DFT results

Formula; Symmetry; System; Theory; Volume [Å3/atom]; experimental value
Ag2SrO2; I41/amd; -; PBE; 17.4; -
NaMgRu2P2; P4mm; -; r²SCAN; 16.3; -
CuAlSi2N4; I-4; -; HSEsol; 9.7; -
WI2Cl4; C2/m; -; HSEsol; 32.0; -
Be2HCl3; Cmcm; -; r2SCAN+rVV10; 20.8; -
BaCrSe3; P63/mmc; -; PBE; 25.2; -
SrBiCrTcO6; R3; -; r2SCAN+U; 12.2; -
NaCaAs; F-43m; -; r2SCAN+rVV10; 27.3; -
TmIn2Sn; P4/mmm; -; r²SCAN; 24.5; -
caesium tin chloride (CsSnCl3); R3m; -; r2SCAN+rVV10; 34.0; CsSnCl3 (Pm-3m): volume = 33.35 Å³/atom (diffraction)
NaTlMg2F6; P4/mmm; -; r²SCAN; 12.7; -
ScTh2Te7; P21/m; NM calculation; r2SCAN+rVV10; 31.8; -
CsZn2(BO3)F2; P321; -; r2SCAN+rVV10; 17.1; -
NaBiTe2; R-3m; -; r2SCAN+rVV10; 32.3; -
nickel(II) molybdate (NiMoO4); C2/m; -; r2SCAN+U; 13.0; -
MgFe2F7; P1; -; r2SCAN+U; 11.7; -